First-principles data

Crystal, Symmetry, System, Method, Result, measured
orthorhombic strontium peroxide, Cmcm, -, WC, calculated largest gap near E_F 2.821 eV; calculated HOMO-LUMO gap 2.821 eV, -
TeSe2, -, "P dopant on a Se site in a sheet, 1 of 24 replaced", SCAN+rVV10, calculated largest gap near E_F 0.639 eV; calculated HOMO-LUMO gap 0.000 eV, -
Hf5ZrN4O6, Cm, -, WC, calculated largest gap near E_F 2.947 eV; calculated HOMO-LUMO gap 2.947 eV, -
reidite (ZrSiO4), I41/a, "Au substituting for Zr, 25% Au", TASK, calculated largest gap near E_F 3.510 eV; calculated HOMO-LUMO gap 0.409 eV, undoped ZrSiO4 (amorphous): band gap 6.0 eV
triclinic SrCl4, P-1, "I dopant on a Cl site (site 3 of 4), 1 of 24 replaced", PBEsol0, calculated largest gap near E_F 4.230 eV; calculated HOMO-LUMO gap 4.230 eV, -
orthorhombic Hg3Zn3S4Se2, Pmm2, -, HISS, calculated largest gap near E_F 1.367 eV; calculated HOMO-LUMO gap 1.367 eV, -
ilmenite-type ZnGeO3, R-3, "Pb substituting for Zn, 1 in 8", evGW@r2SCAN, calculated largest gap near E_F 3.893 eV; calculated HOMO-LUMO gap 3.893 eV, -
orthorhombic NbCl2I2, Immm, "neutral I-on-Cl antisite defect, 40-site supercell", evGW@r2SCAN, calculated largest gap near E_F 2.267 eV; calculated HOMO-LUMO gap 2.267 eV, -
orthorhombic HfTi2SiO8, Cmm2, "neutral Ti-on-Hf antisite defect, 48-site supercell", HISS, calculated largest gap near E_F 4.090 eV; calculated HOMO-LUMO gap 4.090 eV, -
orthorhombic strontium tetraborate, Pmn2_1, "Ge dopant on a B site (site 2 of 2), 1 of 16 replaced", HSE06, calculated largest gap near E_F 3.604 eV; calculated HOMO-LUMO gap 2.361 eV; net spin magnetisation per cell 1 μ_B; maximum local spin moment 0.171 μ_B, undoped SrB4O7 (orthorhombic Pmn21): optical gap 10.33 eV (optical absorption edge)
Ca5P3H, P63/mcm, "neutral Ar interstitial, 36-atom cell", PBE0, calculated largest gap near E_F 2.196 eV; calculated HOMO-LUMO gap 2.196 eV, -
monoclinic SnPSe3, P2_1/c, -, optB88-vdW, calculated largest gap near E_F 1.628 eV; calculated HOMO-LUMO gap 1.628 eV, band gap 1.73 eV (single crystal)
monoclinic CsLi2H3O3, P2_1/m, "Rb dopant on a Cs site, 1 of 4 replaced", RS-DDH, calculated largest gap near E_F 7.980 eV; calculated HOMO-LUMO gap 7.980 eV, -
monoclinic lutetium pyrogermanate, C2/m, "N dopant on an O site (site 3 of 3), 1 of 21 replaced", CAM-B3LYP, calculated largest gap near E_F 6.356 eV; calculated HOMO-LUMO gap 6.356 eV; net spin magnetisation per cell 1 μ_B; maximum local spin moment 0.664 μ_B, -
YS2, C2/m, "Hf substituting for Y, 1 in 8", HSE06, calculated largest gap near E_F 2.464 eV; calculated HOMO-LUMO gap 0.000 eV, -
trigonal GaGeO3, P-31m, -, LDA, calculated largest gap near E_F 2.166 eV; calculated HOMO-LUMO gap 2.166 eV, -